Computed values

AlSb (F-43m), neutral Li interstitial, 32-atom cell by PBE -> maximum host-atom displacement Δr_max 0.073 Å
SnSiS2Te2 (Pm), sheet, 2 layers by PBE+D3(BJ) -> density of states within about 0.2 eV of the Fermi energy 0.362 states/eV per atom
TlBi2 (P6/mmm) by PBE -> lattice constant a 5.722 Å, c 3.464 Å, ρ 10.52 g/cm^3, avg. NN distance rNN 3.357 Å, shortest interatomic distance 3.304 Å [experimental value: a = 5.68, c = 3.37 Å (hexagonal AlB2-type, powder XRD)]
In4GaP5 (R3m) by PBEsol -> lattice constant a 4.095 Å, c 50.25 Å
Li5GaN2Te (P4/mmm), Cl substituting for Te, 1 in 4 by PBEsol -> calculated largest gap near EF 0.312 eV, calculated E_LUMO − E_HOMO 0.000 eV
zinc-blende gallium monoarsenide by PBE0 -> calculated E_gap 1.95 eV [experimental value: band gap 1.42 eV (zincblende, 300 K, spectroscopic ellipsometry)]
TaSiC2 (R3m) by PET-OMat-S (machine-learned potential) -> V/N 12.4 Å³/atom
Fe (elemental iron) (I4/mmm, No. 139) by PBE -> density of states within about 0.4 eV of the Fermi energy 1.273 states/eV per atom, max. atomic spin moment ms 1.586 μB [experimental value: Fe (γ (fcc)): ordered moment 0.7 μB (for Fe, precipitates in fcc copper, 1.5-4.6 K, neutron diffraction)]